PET-MAD-S 1.6 (machine-learned potential) predicts that the (110) surface of NiCu3 [Pmmm] (8.3 Å film) has a specific surface energy of 1.75 J/m².
GGA-PBE gives a sheet of C [Fmmm] (1 layer) a work function Φ of 4.21 eV. Experiment gives C (graphene monolayer, P63/mmc) a work function of 4.65 eV (monolayer, ultraviolet photoemission spectroscopy).
GLLB-SC gives a (100) slab of tetragonal ZrO₂ [P4₂/nmc, No. 137] (film thickness 7.2 Å) a calculated smallest valence-to-conduction band gap at the same k-point of 6.457 eV. Experimentally, ZrO2 (tetragonal, P42/nmc) has a smallest direct gap of 5.87 eV (film, nanostructure, 5 nm layers in Al2O3 nanolaminate, Al2O3 absorption subtracted, optical transmission and reflection).
PBE0@PBE gives the (100) surface of LaLuO3 [P21/m] (11.9 Å film) a conduction band minimum below the vacuum level of 1.32 eV.
MACE-MPA-0 (machine-learned potential) gives monoclinic LiNa₃C₂O₆ [Cm, No. 8] (remark: doubtful: the cell and its end members may not have kept one structure) an E_mix (ref. Na₂CO₃ and Li₂CO₃, both C2/m) of 20.09 meV atom⁻¹.
GLLB-SC gives Se substituting for S in tetragonal ZrOS [P4/nmm] (1 in 8) a calculated widest band gap in the vicinity of the Fermi level of 1.762 eV and a calculated E_LUMO − E_HOMO of 1.762 eV.
GGA-PBEsol predicts that a (100) slab of orthorhombic Ga₂InN₃ [Cmc2₁, No. 36] (film thickness 9.9 Å) has an ionization potential of 6.12 eV.
SevenNet-0 (machine-learned potential) gives rhombohedral Ir₃WO₈ [R3̄, No. 148] a C44 of 89.43 GPa and a ν_VRH of 0.374.
GGA-PBEsol predicts that orthorhombic NiFeB₂ [Amm2, No. 38] has a volume per atom of 7.8 A^3/atom.
r²SCAN+D3(BJ)-ATM gives a Ta_Mo center in tetragonal MoZnSr₂O₆ [I4/m, No. 87] (1 out of 4) a calculated widest band gap in the vicinity of the Fermi level of 2.364 eV and a calculated E_LUMO − E_HOMO of 0.000 eV. In experiments on undoped MoZnSr2O6 (I4/m), the band gap is 2.7 eV (powder, diffuse reflectance).
GGA-PBEsol predicts that a Ga_Hg center in trigonal ZnHgCdTe₃ [P3m1, No. 156] (1 in every 4, with -2.4% equibiaxial strain parallel to (0001) in the ordered crystal's frame) has a ΔE_sub of 0.23 eV.
PET-MAD-S 1.6 (machine-learned potential) predicts that rhombohedral Ti₂ZrHfN₄ [R3̄m, No. 166] has a lowest optical-branch frequency at the BZ center (negative for an imaginary mode) of 104.0 cm^-1.
GGA-PBEsol predicts that a (100) slab of tetragonal AlFeMo [I4mm, No. 107] (film thickness 7.1 Å) (remark: doubtful) has a calculated energy gap of 0.00 eV.
GGA-PBE gives a (112̄0) slab of hexagonal Al₂CuAg [P6̄m2, No. 187] (film thickness 5.7 Å) (remark: doubtful) an average DOS within approximately ±0.2 eV of the Fermi level of 0.356 states/eV per atom.
MACE-MPA-0 (machine-learned potential) gives rhombohedral TiZrPb₂O₆ [R3m, No. 160] a formation energy per atom of -2.52 eV/atom.
GGA-PBEsol predicts that tetragonal NbHf₄C₅ [I4/mmm, No. 139] has a volume per atom of 11.9 A^3/atom.